{"compound": "Sc2GeTe", "space_group": "No. 166", "system": "neutral Sc vacancy, pure-element reservoirs, 28-atom supercell", "method": "r2SCAN meta-GGA", "formation enthalpy [eV]": 4.4}
{"compound": "WTa2Se2Te4", "space_group": "No. 156", "system": "neutral Ta vacancy (site 2 of 2), pure-element reservoirs, 36-atom supercell", "method": "r²SCAN+rVV10", "formation enthalpy [eV]": 1.8}
{"compound": "tetragonal V2ZnO4", "method": "DFT (PBEsol)", "lattice constant a [angstrom]": 5.839, "cell length c [angstrom]": 8.380, "expt.": "a = 5.953, c = 8.374 Å (1.8 K, neutron powder diffraction)"}
{"compound": "lithium selenogallate", "space_group": "No. 115", "method": "HSE06 hybrid DFT", "lattice constant a [angstrom]": 3.912, "cell length c [angstrom]": 6.040, "density ρ [g/cm³]": 4.215, "mean nearest-neighbour distance [angstrom]": 2.451, "mean interatomic distance between gallium and its 4 nearest neighbouring atoms [angstrom]": 2.430, "expt.": "LiGaSe2 (Pna21): density = 4.24 g/cm³ (single crystal, calculated from X-ray cell)"}